First-principles data

When ordered Sn0.5Ge0.5 in P6_3mc is calculated with WC, the volume is 29 A^3/atom. When a sheet of GeSnS2Se2 is calculated with DFT-PBEsol (remark: without LO-TO splitting), the ω_max(Γ) is 347 cm⁻¹. We ran revPBE on Mg3Hf2O7 in Cmc2_1 and found that its electron band mass is 0.43 m_0. When ordered ZnS0.5Te0.5 in P-4m2 is calculated with PET-OMat-S (machine-learned potential), the single-crystal elastic constant C44 is 32.63 GPa, the ν (Hill average) is 0.288, the polycrystalline longitudinal elastic wave velocity vl is 4.187 km s⁻¹, the transverse acoustic velocity vT in polycrystalline form is 2.286 km s⁻¹ and the Debye temperature from elastic constants is 260.6 K. We ran MACE-MPA-0 (machine-learned potential) on KCl and found that its volume is 33 A^3/atom. When it is measured, the volume is 31.08 Å³/atom (298 K, diffraction). We ran DFT-PBEsol on Ru7Rh3 in P-6m2 (+3% shear strain between [1-100] and [0001]) and found that its DOS within ~0.2 eV of EF is 0.974 states/eV per atom, its elastic strain energy is 5.313 meV per atom and its shear stress σs is 4.189 GPa. When WPCl in P-6m2 (under 2 GPa) is calculated with PBE+D3(BJ), the calculated band-gap energy is 0.0 eV. We ran DFT-PBE on CsCl-type IrAl and found that its average Fermi velocity is 3.812 10⁵ m/s, its GH is 90.55 GPa, its VRH Young's modulus is 240.1 GPa, its single-crystal elastic constant C11 is 303.3 GPa, its single-crystal elastic constant C12 is 193.2 GPa and its single-crystal elastic constant C44 is 126.4 GPa. When InGaNAs in P3m1 ((11-20) biaxial strain, ε = +0.5%) is calculated with DFT-PBEsol, the volume is 19 A^3/atom. We ran LDA+U on CdNiCl4 in C2/m (+1.2% axial strain in the [010] direction) and found that its largest single-site spin moment (m_max) is 1.679 μ_B. We ran DFT-PBEsol on Sn3GeSe4 in Cm (remark: doubtful: the gap is so narrow that the bands may be crossed or inverted) and found that its calculated lowest direct band-gap energy E_dir is 0.067 eV. When a 2D form of PdTaNbS6 (εxx = +6%, other strain components zero, x ∥ shortest lattice vector) is calculated with PET-MAD-S 1.6 (machine-learned potential), the elastic strain energy is 35.00 meV per atom and the uniaxial stress (tension positive) is 5.560 N/m. When CuAlC2O6 in R-3 is calculated with DFT-PBE (remark: doubtful), the direction-averaged hole mass mh (harmonic mean) is 6.589 m_0. We ran DFT-PBE on PdCuTi4 in P4/mmm (using the PdCuAl4 cell parameters) (remark: doubtful) and found that its DOS within ~0.2 eV of EF is 1.640 states/eV per atom. We ran DFT (r2SCAN) on Al2BN3 in P3m1 (under 8 GPa) and found that its relative change in volume ΔV/V0 is -3.103 %. When W2S3Se in P3m1 (-0.5% biaxial strain in the (0001) plane) is calculated with PBE+D3(BJ), the elastic strain energy is 0.807 meV per atom and the mean in-plane normal stress in the tension-positive convention is -1.448 GPa.